{"compound": "ordered FeSe₀.₅Te₀.₅", "space_group": "P-6m2", "method": "GGA-PBE", "ρ_calc [g/cc]": 7.545, "average distance from each atom to its closest neighbor [Å]": 2.523, "a-axis lattice constant [Å]": 4.001, "cell length c [Å]": 5.052, "mean bond length between the Fe site and its 8 nearest neighbours [Å]": 2.606}
{"compound": "HfTa4C5", "space_group": "Immm", "method": "r²SCAN", "DOS near EF (about ±0.2 eV) [states/eV per atom]": 0.251}
{"compound": "NaAgB₂Se₄", "space_group": "I422", "method": "GGA-PBEsol", "remark": "doubtful", "directionally averaged hole effective mass (harmonic mean) [m_0]": 1.643}
{"compound": "lead aluminum tantalum oxide (Pb₂AlTaO₆)", "space_group": "P4/mmm", "method": "LDA", "calculated minimum direct band gap [eV]": 1.337}
{"compound": "FePd₂Ni₃ intermetallic", "space_group": "P4mm", "system": "constrained to the FeCo₂Ni₃ lattice", "method": "GGA-PBEsol", "average distance from each atom to its closest neighbor [Å]": 2.406, "mean bond length between the Pd site and its 12 nearest neighbours [Å]": 2.494}
{"compound": "MnRhB₂P₂", "space_group": "Pm", "method": "PET-OMat-S (machine-learned potential)", "lowest zone-centre optic mode frequency (negative when imaginary) [cm^-1]": 157.4}
{"compound": "PbSe", "system": "sheet, +0.5% uniaxial strain in its plane, at right angles to a shortest lattice vector", "method": "PET-OMat-S (machine-learned potential)", "remark": "without LO-TO splitting", "highest optical phonon frequency at Γ [cm^-1]": 164}
{"compound": "hafnium zirconium molybdenum oxide (HfZr₂MoO₈)", "space_group": "Pmm2", "method": "CHGNet 0.3.0 (machine-learned potential)", "volume per atom [A^3/atom]": 11.4}
{"compound": "lithium cobalt niobium oxide (Li₂Co₃NbO₈)", "space_group": "R-3m", "system": "-2% strain applied along the [1-100] axis", "method": "PET-MAD-S 1.6+D3(BJ) (machine-learned potential)", "volume per atom [A^3/atom]": 9.4}
{"compound": "CdI2-type manganese diiodide", "method": "LDA+U", "remark": "not the ground state", "largest local spin magnetic moment μ_spin [μ_B]": 4.555, "lab value": "ordered moment = 4.6 μB (hexagonal, for Mn, neutron diffraction)"}
{"compound": "rutile TiO2", "space_group": "P42/mnm", "system": "+1% biaxial strain in the (001) plane, other dimensions held", "method": "AM05", "lowest zone-centre optic mode frequency (negative when imaginary) [cm^-1]": -115.8}
{"compound": "TaMn₃Zn₄ intermetallic", "space_group": "Cmmm", "system": "(100) plane strained biaxially by -1.5%", "method": "GGA-PBEsol", "DOS near EF (about ±0.2 eV) [states/eV per atom]": 0.667, "near-EF spin polarization [%]": -12.10, "largest local spin magnetic moment μ_spin [μ_B]": 2.889, "elastic strain energy [meV atom⁻¹]": 1.971, "mean in-plane stress σ∥ (positive = tensile) [GPa]": -1.567}
{"compound": "orthorhombic CsPbBr3", "space_group": "Pnma", "method": "GGA-PBEsol", "volume per atom [A^3/atom]": 36.7, "lab value": "volume = 39.83 Å³/atom (diffraction)"}
{"compound": "hafnium tin sulfide (HfSn₂S₆)", "space_group": "C2/m", "system": "under 3 GPa pressure", "method": "PBE+D3(BJ)", "volume per atom [A^3/atom]": 20.8}
{"compound": "corundum-type Mg4Ta2O9", "space_group": "P-3c1", "system": "+3% biaxial strain in the (11-20) plane", "method": "HSE06@PBE", "calculated minimum direct band gap [eV]": 6.163}
{"compound": "IrCoAl₂ intermetallic", "space_group": "P4/mmm", "system": "+1.2% strain applied along the [001] axis", "method": "GGA-PBEsol", "a-axis lattice constant [Å]": 2.911, "cell length c [Å]": 5.866, "ρ_calc [g/cc]": 10.20, "average distance from each atom to its closest neighbor [Å]": 2.502, "smallest first-neighbour distance of cobalt [Å]": 2.476, "maximum distance from Co to its first-shell neighbors [Å]": 2.476}